Simulation summary

| crystal | space group | case | theory | remark | maximum zone-center phonon frequency (no LO-TO splitting) [cm^-1] | expt. |
|---|---|---|---|---|---|---|
| Co2PBr | P-6m2 | - | DFT (PBEsol) | without LO-TO splitting | 425 | - |
| intermetallic WNb3 | P4/mmm | +1.6% biaxial strain in the (100) plane, other dimensions held | PET-OMat-S (machine-learned potential) | without LO-TO splitting | 222 | - |
| In6AlBN8 | P-42m | - | GFN1-xTB (tight binding) | without LO-TO splitting | 692 | - |
| wurtzite InP | P63mc | +2% uniaxial strain along [0001], other dimensions held | r2SCAN+D4 | without LO-TO splitting | 324 | InP (F-43m): highest zone-centre phonon = 304 cm⁻¹ (at room temperature, by Raman scattering, on a single crystal) |
| bismuth telluride (Bi2Te3) | R-3m | - | DFT-LDA | without LO-TO splitting | 141 | highest zone-centre phonon = 134 cm⁻¹ (single crystal, 298 K, A1g Raman mode, bulk, Raman spectroscopy) |
| intermetallic RhCu | Cmmm | - | MACE-MPA-0 (machine-learned potential) | without LO-TO splitting | 220 | - |
| B20 RuGe | P213 | - | DFT (PBEsol) | without LO-TO splitting | 297 | - |
| Mg2AsI | R3m | +3% biaxial strain in the (0001) plane, other dimensions held | DFT (PBEsol) | without LO-TO splitting | 335 | - |
| vanadium molybdenum nitride (VMoN2) | P-3m1 | - | PET-OMat-S (machine-learned potential) | without LO-TO splitting | 610 | - |
| lead gallium telluride (PbGa2Te4) | - | two-dimensional crystal | PET-MAD-S 1.6 (machine-learned potential) | without LO-TO splitting | 181 | - |
| β-Sn3N4 | P63/m | - | SevenNet-0 (machine-learned potential) | without LO-TO splitting | 704 | - |
| Ga4AlAs5 | I-4 | - | PET-MAD-S 1.6+D3(BJ) (machine-learned potential) | without LO-TO splitting | 353 | - |
| In3PAs2 | Pmm2 | - | GFN1-xTB (tight binding) | without LO-TO splitting | 336 | - |
| fluorite-type ZrH2 | - | - | DFT (PBEsol) | without LO-TO splitting | 1228 | - |
| rock-salt HfN | Fm-3m | - | DFT (PBE) | without LO-TO splitting | 488 | - |
| titanium tantalum carbide (TiTaC2) | Pmmn | +1.6% uniaxial strain along [100] | MACE-MPA-0 (machine-learned potential) | without LO-TO splitting | 667 | - |